DFT results

We ran HSE06 on NbRuPtAl (space group I4̄m2) and found that its incompressibility is 243 GPa.
We ran r²SCAN on SrCdO₂ (space group Pnma) (in the SrZnO₂ lattice) and found that its calculated lowest direct bandgap is 1.471 eV.
We ran HSE06 on InGa₂AlAsSb₃ (space group Cm) and found that its calculated energy band gap is 1.0 eV.
When SrAuBi (space group Cmc2₁) is calculated with r²SCAN, the average volume per atom is 30 A^3/atom. In experiments on SrAuBi (P63/mmc), the volume is 28.80 Å³/atom (diffraction).
We ran PBEsol on Ga₅AlP₄Bi₂ (space group Pmm2) and found that its ΔHf is -0.2 eV per atom.
We ran PET-OMAD-S (machine-learned potential) on CdZn₃Se₂STe (space group Cm) and found that its modulus of rigidity (Hill average) is 22.93 GPa, its Hill-averaged Young's modulus is 60.48 GPa, its frequency of the highest optical mode at Γ in the computed cell is 281.6 1/cm, its ΔH_mix relative to CdZn₃S₃Te (Cm) and CdZn₃Se₃Te (Cm) is 2.068 meV atom⁻¹, its isotropic Poisson ratio (VRH) is 0.319 and its aggregate compressional wave velocity VP is 4.013 km s⁻¹.
We ran r²SCAN on Gd₅YAg₄Al₂ (space group I4/mmm) and found that its net magnetic moment μ is 3.1 μB per atom.
When LiC₂S₂ (space group C2/m) is calculated with r2SCAN+D3(BJ), the min. optical phonon freq. at Γ (imag. as negative) is 55.72 1/cm, the mean high-frequency relative permittivity is 5.126 and the n_avg (long-wavelength limit, mean over directions) is 2.264.
When ZrMn₂O₆ (space group P3̄1m) (at 5 GPa) is calculated with PBEsol (remark: not the ground state), the min. optical phonon freq. at Γ (imag. as negative) is 201.0 1/cm.
We ran AK13 on SrMg2Zr2O7 (space group Imm2) and found that its mean high-frequency relative permittivity is 3.836 and its n_avg (long-wavelength limit, mean over directions) is 1.959.
When ordered MgSe₀.₄Te₀.₆ (space group I4̄m2) (uniaxial strain ∥ [001]: -1.6%) is calculated with optB88-vdW, the energy difference ΔE with respect to the unstrained lattice is 0.488 meV atom⁻¹ and the uniaxial stress (+ tensile, − compressive) is -0.300 GPa.
When Lu2Sc2S4Br3Cl (space group Fmm2) is calculated with r²SCAN (remark: doubtful: it includes the strain energy of another functional's geometry), the ΔHf is -2.3 eV per atom.
When CuNbO₃ (space group C2/m) (-2% equibiaxial strain in (001)) is calculated with GW (G0W0@r2SCAN), the calculated lowest direct bandgap is 2.543 eV. As measured, unstrained CuNbO3 (C2/m) has a smallest direct gap of 2.09 eV (powder, diffuse reflectance).
When Pd₂P₄S₅O₇ (space group P1) is calculated with N12, the calculated energy band gap is 1.3 eV.
We ran MACE-MPA-0 (machine-learned potential) on Cu2GaAlSe4 (space group I-42m) (remark: without LO-TO splitting) and found that its highest Γ-point phonon frequency is 335 1/cm.
We ran r²SCAN on LaScP₂ (space group R3̄m) and found that its average volume per atom is 23 A^3/atom.